## Ti-Ni compound TiNi [P4/nmm]
PBEsol results
volume: 13 Å³/atom
experiment: TiNi (P21/m): volume 13.73 Å³/atom (diffraction)

## Ag-Cu-Sn compound Ag<sub>3</sub>Cu<sub>3</sub>Sn<sub>2</sub> [Pm]
PBE results
lattice constant a: 5.185 Å
lattice constant b: 4.601 Å
lattice constant c: 5.739 Å
density: 9.118 g/cm³
mean distance to the nearest neighbour: 2.787 Å
β of the conventional cell: 91.24 °

## Fe [Fm-3m]
CHGNet 0.3.0 (machine-learned potential) results
elastic constant C11: 31.18 GPa
elastic constant C12: 52.72 GPa
elastic constant C44: 67.38 GPa

## ordered Sn<sub>0.5</sub>Si<sub>0.5</sub>O<sub>2</sub> [Cmmm], +1.5% (010) biaxial strain, out-of-plane dimension fixed
r2SCAN+rVV10 results
hole mass (harmonic mean over directions): 1.363 m_e
energy relative to the unstrained cell: 10.29 meV/atom
mean in-plane stress, positive in tension: 11.23 GPa

## Sb2Se2Te [R-3m], +3% biaxial strain in the (0001) plane, other dimensions held
GW (G0W0@PBE) results
calculated smallest direct gap: 0.403 eV

## Na-Pt-Al compound NaPt<sub>3</sub>Al [P6/mmm]
PBE results
energy of formation: -0.6 eV/atom

## Cu<sub>3</sub>NbSe<sub>2</sub>S<sub>2</sub> [Cmm2], (001) plane strained biaxially by -1%
GLLB-SC results
mean electron mass: 1.12 m_e

## thorium hafnium oxide (ThHf<sub>2</sub>O<sub>6</sub>) [C2/m]
MACE-MPA-0 (machine-learned potential) results
remark: without LO-TO splitting
top optical phonon: 669 cm-1

## TaTiRu3Co3 [P4mm], -1% biaxial strain in the (001) plane
r2SCAN results
strain normal to the (001) plane: 1.213 %

## hafnium niobium oxide (Hf<sub>3</sub>Nb<sub>2</sub>O<sub>10</sub>) [I4/mmm], (001) plane strained biaxially by -2.4%
r2SCAN results
remark: doubtful: the average over energy may be far from the value at the Fermi level itself, and can even change the other way
density of states within about 0.4 eV of the Fermi level: 0.537 states/eV per atom

## NiPb2 [Pnnm]
revPBE results
density of states within about 0.2 eV of the Fermi level: 0.642 states/eV per atom

## stishovite (SiO2) [P42/mnm]
PBEsol results
density: 4.228 g/cm³
lattice constant a: 4.194 Å
lattice constant c: 2.683 Å
mean distance from the Si site to its 4 nearest neighbours: 1.768 Å
experiment: density 4.29 g/cm³ (stishovite (rutile structure), 298 K), a = 4.18 Å (stishovite, 296 K, X-ray diffraction)

## chalcopyrite CuGaS<sub>2</sub> [I-42d]
optB88-vdW results
volume: 19 Å³/atom
experiment: volume 18.72 Å³/atom (diffraction)

## AlTaS<sub>2</sub>Se<sub>2</sub> [Pm]
r2SCAN+D3(BJ) results
density: 5.574 g/cm³
mean distance to the nearest neighbour: 2.454 Å
lattice constant a: 5.942 Å
lattice constant b: 3.491 Å
lattice constant c: 6.177 Å
β of the conventional cell: 91.37 °

## ordered Al<sub>0.75</sub>In<sub>0.25</sub> [I4/mmm], +2% (001) biaxial strain, out-of-plane dimension fixed
PET-OMat-S (machine-learned potential) results
energy relative to the unstrained cell: 5.932 meV/atom
mean in-plane stress, positive in tension: 2.214 GPa

## ordered Al<sub>0.5</sub>In<sub>1.5</sub>O<sub>3</sub> [R3]
MACE-MPA-0 (machine-learned potential) results
volume: 12 Å³/atom

## indium gallium phosphide (InGa<sub>5</sub>P<sub>6</sub>) [Cm]
LDA results
mean electron mass: 0.12 m_e

## ordered Sn<sub>0.25</sub>Si<sub>0.25</sub>Ge<sub>0.5</sub> [Fmm2], (001) plane strained biaxially by +2%
LAK results
density of states within about 0.2 eV of the Fermi level: 0.017 states/eV per atom

## ordered Mg<sub>0.25</sub>Zn<sub>0.75</sub>O [P3m1]
PBEsol results
volume: 12 Å³/atom

## MgSiN<sub>2</sub> [R3m], (0001) plane strained biaxially by +1.5%
PBE results
volume: 11 Å³/atom

## MgZnO2 [C2/m], on the lattice of MgMnO2
HSEsol results
calculated band gap: 3.9 eV
experiment: Mg0.5Zn0.5O (alloy): band gap 4.5 eV (film, metastable solid solution)

## Cd3Zn2O5 [R-3m], +1% uniaxial strain along [0001]
PBE results
remark: doubtful
density of states within about 0.2 eV of the Fermi level: 0.021 states/eV per atom

## rock-salt KF, (111) plane strained biaxially by +1.2%
MACE-MPA-0 (machine-learned potential) results
volume: 20 Å³/atom
experiment: unstrained KF (Fm-3m): volume 19.11 Å³/atom (diffraction)

## ruthenium cobalt platinum silicide (Ru<sub>2</sub>CoPtSi<sub>8</sub>) [R3m]
vdW-DF-C09 results
calculated band gap: 0.0 eV

## CoPSe3 [R-3]
r2SCAN+rVV10 results
lattice constant a: 6.164 Å
lattice constant c: 18.32 Å
density: 5.404 g/cm³
mean distance to the nearest neighbour: 2.327 Å
shortest distance from P to its first shell of neighbours: 2.242 Å
longest distance from P to its first shell of neighbours: 2.332 Å

## potassium lanthanum titanium selenide (KLaTi<sub>2</sub>Se<sub>6</sub>) [P4/mmm], same cell size and shape as KLaHf<sub>2</sub>Se<sub>6</sub>
PBEsol results
density of states within about 0.2 eV of the Fermi level: 0.404 states/eV per atom

## TaSbO<sub>5</sub> [Pmma], at a pressure of 8 GPa
LDA results
volume: 13 Å³/atom

## PbTiO2S [P4/mmm]
PBE results
calculated band gap: 0.3 eV

## cerium gadolinium oxide (Ce<sub>2</sub>GdO<sub>3</sub>) [P-3m1]
SevenNet-0 (machine-learned potential) results
bulk modulus: 166 GPa

## GeSc<sub>2</sub>Te<sub>4</sub>, two-dimensional structure
PBEsol results
ionization energy: 5.3 eV

## indium gallium aluminum nitride (In<sub>2</sub>GaAl<sub>3</sub>N<sub>6</sub>) [Cm]
HSE06@PBE results
calculated smallest direct gap: 2.650 eV

## GeZrTi2O8 [I-4m2], on the lattice of HfZrTi2O8
PBE results
calculated smallest direct gap: 1.102 eV